Simulation summary

In2Cu2NiAuTi2 in P-4m2, tetragonal was studied in DFT (PBEsol) (remark: without LO-TO splitting), where its ω_max(Γ) equals 253 1/cm.
Within SevenNet-l3i5 (machine-learned potential), In6AlP3As4 in R3m (remark: without LO-TO splitting) is found to have an ω_max(Γ) of 212 1/cm.
Be8HfTi3 in Fmmm was studied in PET-MAD-S 1.6 (machine-learned potential) (remark: without LO-TO splitting), where its ω_max(Γ) equals 642 1/cm.
Within PET-MAD-S 1.6 (machine-learned potential), NaAgC2N2 in R-3m (remark: without LO-TO splitting) is found to have an ω_max(Γ) of 2155 1/cm.
Within MACE-MPA-0 (machine-learned potential), Zr2HfN3 in P21/m, monoclinic (remark: without LO-TO splitting) is found to have an ω_max(Γ) of 482 1/cm.
Within PET-OMat-S (machine-learned potential), a sheet of SnGeS2Se2 (remark: without LO-TO splitting) is found to have an ω_max(Γ) of 336 1/cm.
MoZr2Ge6 in C222, orthorhombic was studied in PET-OMat-S (machine-learned potential) (remark: without LO-TO splitting), where its ω_max(Γ) equals 255 1/cm.
C5FeO5 in C2/c, monoclinic (at 4.5 GPa) was studied in rVV10 (remark: without LO-TO splitting), where its ω_max(Γ) equals 2094 1/cm. In the lab, C5FeO5 (C2/c) at ambient pressure shows a highest zone-centre phonon of 2116 cm⁻¹ (120 K, Raman spectroscopy).
Within PET-MAD-S 1.6 (machine-learned potential), AlAg2F5 in Immm, orthorhombic (remark: without LO-TO splitting) is found to have an ω_max(Γ) of 603 1/cm.
Within rVV10, ordered GeS0.5Se1.5 in Cm, monoclinic (remark: without LO-TO splitting) is found to have an ω_max(Γ) of 374 1/cm.
Within MACE-MPA-0 (machine-learned potential), WVNb2 in P4/mmm, tetragonal (remark: without LO-TO splitting) is found to have an ω_max(Γ) of 231 1/cm.
ZnPd2Ag in P4/mmm, tetragonal (started as P4/mmm) was studied in PET-MAD-S 1.6 (machine-learned potential) (remark: without LO-TO splitting), where its ω_max(Γ) equals 213 1/cm.
Within PET-OMat-S (machine-learned potential), TiHf2Mg2 in I4/mmm, tetragonal (remark: without LO-TO splitting) is found to have an ω_max(Γ) of 233 1/cm.
Pt2SnO6 in C2/m, monoclinic was studied in rev-vdW-DF2 (remark: without LO-TO splitting), where its ω_max(Γ) equals 575 1/cm.
Within PET-OMat-S (machine-learned potential), AlTa2Hf3C2 in P3m1, trigonal (remark: without LO-TO splitting) is found to have an ω_max(Γ) of 609 1/cm.
Within PET-MAD-S 1.6 (machine-learned potential), HgKRbTe in F-43m, cubic (remark: without LO-TO splitting) is found to have an ω_max(Γ) of 99 1/cm.